Calculated properties

At the rSCAN level, a freestanding sheet of Bi1 Cd1 Sb1 Te4 (remark: doubtful) shows a conduction-band effective mass of 0.10 m0.
According to PBE, B4 Co4 Gd1 in P42/nmc (-1.2% [110] uniaxial strain) has a mean strain normal to the load axis of 0.297 %.
According to PBEsol, delafossite CuGaO2 in R-3m has a volume per atom of 10.9 Å³/atom. Measurements on CuGaO2 (R-3m) find a volume of 11.32 Å³/atom (diffraction).
At the rev-vdW-DF2 level, Ba1 Br1 I1 in P3m1 shows an elastic stiffness constant C33 of 10.54 GPa and an elastic stiffness constant C44 of 5.49 GPa.
At the HSE06 level, Sn3P2 in Pn-3m shows a theoretical E_gap of 0.00 eV.
At the LAK level, Sc4GaN5 in C2/m (remark: doubtful: it includes the strain energy of another functional's geometry) shows a formation energy of -1.67 eV atom⁻¹.
According to TPSS, Mg1 Se1 in P63mc has a volume per atom of 26.8 Å³/atom.
At the r²SCAN level, rock-salt AgBr ((111) plane strained biaxially by +1%) shows a lowest optical phonon frequency at Γ (imaginary shown as negative) of 77.65 1/cm.
At the PBEsol level, Co4 Fe5 Ni1 in Cmmm ((001) plane strained biaxially by +1.6%) shows a theoretical E_gap of 0.00 eV.
According to MACE-MPA-0 (machine-learned potential), ZnGeCl6 in R-3 (remark: without LO-TO splitting) has a highest optical phonon frequency at Γ of 300 1/cm.
At the PBEsol level, Mn in Fm-3m shows a bulk modulus B0 of 311 GPa. In experiments on Mn (α, I-43m), the bulk modulus is 120 GPa.
At the HSE06@PBE level, PbSr3F8 in C2/m shows a theoretical E_gap of 6.41 eV.